DFT results

Within HSE06, monoclinic InGa2As2Sb (Cm, monoclinic) is found to have a theoretical largest Eg near the Fermi energy of 0.609 eV and a theoretical occupied-unoccupied gap of 0.609 eV. A neutral missing sulfur atom (site 3 of 3) in rhombohedral Pb7S5Se2 (R-3m, rhombohedral) (supercell size: 42 atoms) was studied in HSE06, where its theoretical largest Eg near the Fermi energy equals 0.526 eV and its theoretical occupied-unoccupied gap equals 0.526 eV. Within LDA, α-SrTa2O6 is found to have a theoretical largest Eg near the Fermi energy of 3.240 eV and a theoretical occupied-unoccupied gap of 3.240 eV. In the lab, it shows a band gap of 4.4 eV (powder, diffuse-reflection absorption spectroscopy). Lead incorporated on the germanium sublattice in tetragonal GeO2 (with 25% lead) was studied in r2SCAN+rVV10, where its theoretical largest Eg near the Fermi energy equals 1.236 eV and its theoretical occupied-unoccupied gap equals 1.236 eV. Experimentally, undoped GeO2 (rutile, P42/mnm) has a band gap of 4.68 eV (10 K, optical absorption). monoclinic Tl2PbZrS4 (C2/c, monoclinic) was studied in r²SCAN, where its theoretical largest Eg near the Fermi energy equals 1.219 eV and its theoretical occupied-unoccupied gap equals 1.219 eV. Within MN12-SX, Zn substituting for S in GaS (R-3m) (1 in 14) is found to have a theoretical largest Eg near the Fermi energy of 0.787 eV and a theoretical occupied-unoccupied gap of 0.182 eV. Experiment gives GaS (3-layer polytype, R-3m) a band gap of 2.55 eV (film, room-temperature photoluminescence). Neutral antisite gallium on the lithium sublattice (site 2 of 2) in monoclinic Li3AlGa2O6 (C2/m, monoclinic) (supercell size: 36 atoms) was studied in GW (G₀W₀@PBEsol), where its theoretical largest Eg near the Fermi energy equals 3.623 eV and its theoretical occupied-unoccupied gap equals 3.035 eV. Within HSE06+D3(BJ), trigonal HfPtS4 (P-3m1, trigonal) is found to have a theoretical largest Eg near the Fermi energy of 1.350 eV and a theoretical occupied-unoccupied gap of 1.350 eV.